compound, symmetry, system, functional, V/N [Å³/atom], lab value
CaPtSiGe2, "I4mm, #107", ε_biax = -1.2% in the (110) plane, PET-OMat-S (machine-learned potential), 19, -
Sn3C2Ge, "Cm, #8", -, DFT-PBEsol, 19, -
WPt3, "P4/mmm, #123", -, DFT (r2SCAN), 15, -
NaLiSrSiO4, "I-4, #82", ε_biax = -3% in the (001) plane, vdW-DF2, 13, -
LiIn2AlCl6, "Fm-3m, #225", -, DFT (LDA), 21, -
Ta3Te4, "P63/m, #176", -, PET-MAD-S 1.6 (machine-learned potential), 26, -
Ir2PtCu2Al3, "Cmm2, #35", -, hybrid DFT (HSE06), 14, -
HfMo3N4, "I4/mmm, #139", -, hybrid DFT (HSE06), 10, -
YAlO3, Pnma, at 9 GPa, PET-OMat-S (machine-learned potential), 10, YAlO3 (P63/mmc) at ambient pressure: volume = 12.34 Å³/atom (diffraction)
K2CaCl4, "C2/m, #12", ε_biax = +1% in the (010) plane, MACE-MPA-0 (machine-learned potential), 30, -
MgB2GeN4, "I-42m, #121", under an applied pressure of 16 GPa, DFT (r2SCAN), 8, -
Ti3Ir2NiAl3, "P-62m, #189", ε_biax = +3% in the (0001) plane, r²SCAN+rVV10, 15, -
MgZn5GeO8, "Immm, #71", -, MACE-MPA-0 (machine-learned potential), 11, -
AgCu, "P4/nmm, #129", -, DFT (LDA), 13, -
SnSi3, "Cm, #8", -, DFT-PBEsol, 23, -
Ag2Ga2STe3, C2, -, WC, 28, -
NbPd2, "C2/m, #12", -, DFT (r2SCAN), 16, -
TiNbVW, "F-43m, #216", ε_biax = +0.75% in the (001) plane, optB88-vdW, 16, -
Ba5SrZrO8, "Immm, #71", -, rigid-ion Morse (force field), 21, -
TiVSi, P4/nmm, -2% uniaxial strain along [100], DFT-PBEsol, 14, -
IrRhZnAl, F-43m, -1.6% biaxial strain in the (110) plane, SevenNet-l3i5 (machine-learned potential), 14, -
Ag2CoAl3, "P4/mmm, #123", -, MS0, 14, -
YbNi2Si2, I4/mmm, -, HSE12s, 15, -
Bi4Te4SeS, P2/m, -, HSE06+D3(BJ), 30, -